{"formula": "MgIn₄SnS₈", "sg": "R3m", "xc": "r2SCAN meta-GGA", "shear modulus μ [GPa]": 18.6, "Young's modulus [GPa]": 51.1, "Poisson's ratio ν": 0.37, "density ρ [g/cm^3]": 4.29, "bulk modulus −V(∂P/∂V) [GPa]": 65.9, "universal anisotropy index A^U": 1.5}
{"formula": "C₁₃H₁₄BN₃O", "sg": "P1", "xc": "r2SCAN+rVV10", "shear modulus μ [GPa]": 5.6, "Young's modulus [GPa]": 14.4, "Poisson's ratio ν": 0.28, "density ρ [g/cm^3]": 1.29, "bulk modulus −V(∂P/∂V) [GPa]": 10.7, "universal anisotropy index A^U": 1.3}
{"formula": "IrCu₇", "sg": "Fm-3m", "xc": "r2SCAN meta-GGA", "shear modulus μ [GPa]": 61.6, "Young's modulus [GPa]": 166, "Poisson's ratio ν": 0.35, "density ρ [g/cm^3]": 11.1, "bulk modulus −V(∂P/∂V) [GPa]": 187, "universal anisotropy index A^U": 1.9}
{"formula": "orthorhombic Sb₂Se₃", "xc": "r2SCAN+rVV10", "shear modulus μ [GPa]": 10.1, "Young's modulus [GPa]": 25.8, "Poisson's ratio ν": 0.28, "density ρ [g/cm^3]": 5.35, "bulk modulus −V(∂P/∂V) [GPa]": 15.1, "universal anisotropy index A^U": 2.1, "measured": "density = 5.81 g/cm³ (orthorhombic), bulk modulus = 30 GPa (powder, pressure-volume equation of state)"}
{"formula": "CaFeAuP", "sg": "P4/nmm", "xc": "r2SCAN meta-GGA", "shear modulus μ [GPa]": 33.9, "Young's modulus [GPa]": 88.7, "Poisson's ratio ν": 0.31, "density ρ [g/cm^3]": 7.18, "bulk modulus −V(∂P/∂V) [GPa]": 73.9, "universal anisotropy index A^U": 1.7}
{"formula": "CrSi", "sg": "P4/nmm", "xc": "r2SCAN meta-GGA", "shear modulus μ [GPa]": 157, "Young's modulus [GPa]": 384, "Poisson's ratio ν": 0.22, "density ρ [g/cm^3]": 5.75, "bulk modulus −V(∂P/∂V) [GPa]": 228, "universal anisotropy index A^U": 0.80, "measured": "CrSi (B20, P213): density = 5.22 g/cm³; CrSi (P213): Young's modulus = 269.78 GPa"}
{"formula": "Ba₄N₂F", "sg": "R-3m", "xc": "r2SCAN+rVV10", "shear modulus μ [GPa]": 7.2, "Young's modulus [GPa]": 19.9, "Poisson's ratio ν": 0.39, "density ρ [g/cm^3]": 5.12, "bulk modulus −V(∂P/∂V) [GPa]": 29.6, "universal anisotropy index A^U": 30}
{"formula": "V₃W₄Mo", "sg": "P4/mmm", "xc": "r2SCAN meta-GGA", "shear modulus μ [GPa]": 92.2, "Young's modulus [GPa]": 248, "Poisson's ratio ν": 0.35, "density ρ [g/cm^3]": 13.8, "bulk modulus −V(∂P/∂V) [GPa]": 270, "universal anisotropy index A^U": 0.46}
{"formula": "Y₈CSe₄S₃", "sg": "R-3m", "xc": "r2SCAN meta-GGA", "shear modulus μ [GPa]": 57.6, "Young's modulus [GPa]": 142, "Poisson's ratio ν": 0.24, "density ρ [g/cm^3]": 5.35, "bulk modulus −V(∂P/∂V) [GPa]": 90.0, "universal anisotropy index A^U": 0.67}
{"formula": "Ti₂Nb₃Zn₃", "sg": "Pmmm", "xc": "r2SCAN meta-GGA", "shear modulus μ [GPa]": 52.7, "Young's modulus [GPa]": 140, "Poisson's ratio ν": 0.33, "density ρ [g/cm^3]": 7.34, "bulk modulus −V(∂P/∂V) [GPa]": 139, "universal anisotropy index A^U": 2.5}
{"formula": "LuGa", "sg": "Cmcm", "xc": "r2SCAN meta-GGA", "shear modulus μ [GPa]": 53.8, "Young's modulus [GPa]": 132, "Poisson's ratio ν": 0.22, "density ρ [g/cm^3]": 9.24, "bulk modulus −V(∂P/∂V) [GPa]": 79.2, "universal anisotropy index A^U": 0.41}
{"formula": "La₃AgSiTe₇", "sg": "P6₃", "xc": "r2SCAN+rVV10", "shear modulus μ [GPa]": 24.4, "Young's modulus [GPa]": 62.4, "Poisson's ratio ν": 0.28, "density ρ [g/cm^3]": 6.34, "bulk modulus −V(∂P/∂V) [GPa]": 46.6, "universal anisotropy index A^U": 0.01}